Calculated properties

chalcopyrite-type CuPN2
functional: r2SCAN
band gap pressure coefficient: -2.2 meV/GPa
theoretical bandgap volume deformation potential αV: 0.49 eV
theoretical change in the smallest direct energy gap per unit volumetric strain: 0.27 eV
bulk modulus B: 221 GPa

SeF (space group P1)
functional: r²SCAN+rVV10
band gap pressure coefficient: -59.7 meV/GPa
theoretical bandgap volume deformation potential αV: 0.74 eV
theoretical change in the smallest direct energy gap per unit volumetric strain: 0.63 eV
bulk modulus B: 12.4 GPa

hashemite (BaCrO4)
functional: r2SCAN
band gap pressure coefficient: 3.0 meV/GPa
theoretical bandgap volume deformation potential αV: -0.16 eV
theoretical change in the smallest direct energy gap per unit volumetric strain: 0.14 eV
bulk modulus B: 54.2 GPa
observed: bulk modulus = 53 GPa (high-pressure X-ray diffraction in methanol-ethanol)

BaCaVF6 (space group P-31c)
functional: r²SCAN+U
band gap pressure coefficient: 22.7 meV/GPa
theoretical bandgap volume deformation potential αV: -1.29 eV
theoretical change in the smallest direct energy gap per unit volumetric strain: -1.26 eV
log-log slope of magnetic moment versus volume: 0.01
bulk modulus B: 56.6 GPa

rubidium cobalt fluoride (RbCoF4) (space group P-1)
functional: r²SCAN+U
band gap pressure coefficient: -14.9 meV/GPa
theoretical bandgap volume deformation potential αV: 0.34 eV
theoretical change in the smallest direct energy gap per unit volumetric strain: 0.24 eV
log-log slope of magnetic moment versus volume: 0.00
bulk modulus B: 22.9 GPa

juangodoyite Na2Cu(CO3)2
functional: r2SCAN
band gap pressure coefficient: 0.9 meV/GPa
theoretical bandgap volume deformation potential αV: -0.04 eV
theoretical change in the smallest direct energy gap per unit volumetric strain: -1.27 eV
log-log slope of magnetic moment versus volume: 0.03
bulk modulus B: 48.8 GPa

AlC4N2H4Br3 (space group C2/c)
functional: r²SCAN+rVV10
band gap pressure coefficient: -81.8 meV/GPa
theoretical bandgap volume deformation potential αV: 1.14 eV
theoretical change in the smallest direct energy gap per unit volumetric strain: 1.10 eV
bulk modulus B: 13.9 GPa

Ba3LaRuIrO9 (space group P63mc)
functional: r2SCAN
band gap pressure coefficient: -4.3 meV/GPa
theoretical bandgap volume deformation potential αV: 0.49 eV
theoretical change in the smallest direct energy gap per unit volumetric strain: 0.60 eV
log-log slope of magnetic moment versus volume: 1.69
bulk modulus B: 116 GPa

strontium hafnium oxide (SrHfO3) (space group Cmcm)
functional: r2SCAN
band gap pressure coefficient: 17.6 meV/GPa
theoretical bandgap volume deformation potential αV: -2.94 eV
theoretical change in the smallest direct energy gap per unit volumetric strain: -3.11 eV
bulk modulus B: 167 GPa

PdPtSbO6 (space group C2/c)
functional: r2SCAN
band gap pressure coefficient: 6.8 meV/GPa
theoretical bandgap volume deformation potential αV: -1.06 eV
theoretical change in the smallest direct energy gap per unit volumetric strain: -0.89 eV
log-log slope of magnetic moment versus volume: 0.97
bulk modulus B: 156 GPa

Ag2SiF8 (space group C2/m)
functional: r2SCAN
band gap pressure coefficient: -17.3 meV/GPa
theoretical bandgap volume deformation potential αV: 0.83 eV
theoretical change in the smallest direct energy gap per unit volumetric strain: 0.90 eV
log-log slope of magnetic moment versus volume: 0.28
bulk modulus B: 48.1 GPa

La4O3N2 (space group C2/m)
functional: r2SCAN
band gap pressure coefficient: -31.8 meV/GPa
theoretical bandgap volume deformation potential αV: 2.93 eV
theoretical change in the smallest direct energy gap per unit volumetric strain: 3.27 eV
bulk modulus B: 92.1 GPa

BaGeO3 (space group C2/c)
functional: r2SCAN
band gap pressure coefficient: 70.2 meV/GPa
theoretical bandgap volume deformation potential αV: -4.76 eV
bulk modulus B: 67.7 GPa

zinc chromium oxide (ZnCrO4) (space group C2/m)
functional: r2SCAN
band gap pressure coefficient: -8.7 meV/GPa
theoretical bandgap volume deformation potential αV: 0.96 eV
theoretical change in the smallest direct energy gap per unit volumetric strain: 0.96 eV
bulk modulus B: 110 GPa

CsBrF (space group I4/mmm)
functional: r²SCAN+rVV10
band gap pressure coefficient: 21.6 meV/GPa
theoretical bandgap volume deformation potential αV: -0.49 eV
theoretical change in the smallest direct energy gap per unit volumetric strain: -0.67 eV
bulk modulus B: 22.5 GPa

KAgF3 (space group Pnma)
functional: r2SCAN
band gap pressure coefficient: -59.2 meV/GPa
theoretical bandgap volume deformation potential αV: 2.80 eV
theoretical change in the smallest direct energy gap per unit volumetric strain: 2.15 eV
log-log slope of magnetic moment versus volume: 0.15
bulk modulus B: 47.2 GPa

C8H2O4Cl4 (space group P21/c)
functional: r²SCAN+rVV10
band gap pressure coefficient: -330 meV/GPa
theoretical bandgap volume deformation potential αV: 3.96 eV
theoretical change in the smallest direct energy gap per unit volumetric strain: 2.60 eV
bulk modulus B: 12.0 GPa

Ba5Cd2Sb4O2 (space group C2/m)
functional: r²SCAN+rVV10
band gap pressure coefficient: -24.6 meV/GPa
theoretical bandgap volume deformation potential αV: 1.05 eV
theoretical change in the smallest direct energy gap per unit volumetric strain: 0.02 eV
bulk modulus B: 42.9 GPa

Li2CrO4·2H2O (space group P212121)
functional: r2SCAN
band gap pressure coefficient: 8.4 meV/GPa
theoretical bandgap volume deformation potential αV: -0.32 eV
theoretical change in the smallest direct energy gap per unit volumetric strain: -0.32 eV
bulk modulus B: 37.7 GPa

Ba6SeS5 (space group C2/m)
functional: r²SCAN+rVV10
band gap pressure coefficient: -34.2 meV/GPa
theoretical bandgap volume deformation potential αV: 1.56 eV
theoretical change in the smallest direct energy gap per unit volumetric strain: 2.13 eV
bulk modulus B: 45.5 GPa

silver scandium sulfide (AgScS2) (space group P-3m1)
functional: r2SCAN
band gap pressure coefficient: -47.2 meV/GPa
theoretical bandgap volume deformation potential αV: 3.66 eV
theoretical change in the smallest direct energy gap per unit volumetric strain: 3.88 eV
bulk modulus B: 77.5 GPa

Ca2Fe2Si5O14(OH) (space group P-1)
functional: r²SCAN+U
band gap pressure coefficient: -15.2 meV/GPa
theoretical bandgap volume deformation potential αV: 1.49 eV
theoretical change in the smallest direct energy gap per unit volumetric strain: 1.50 eV
log-log slope of magnetic moment versus volume: 0.02
bulk modulus B: 97.9 GPa

double perovskite NaCa2IO6
functional: r2SCAN
band gap pressure coefficient: 66.6 meV/GPa
theoretical bandgap volume deformation potential αV: -5.85 eV
theoretical change in the smallest direct energy gap per unit volumetric strain: -6.18 eV
bulk modulus B: 87.8 GPa

Pb2P2Se6 (space group P21/c)
functional: r²SCAN+rVV10
band gap pressure coefficient: -45.0 meV/GPa
theoretical bandgap volume deformation potential αV: 1.62 eV
theoretical change in the smallest direct energy gap per unit volumetric strain: 1.93 eV
bulk modulus B: 35.9 GPa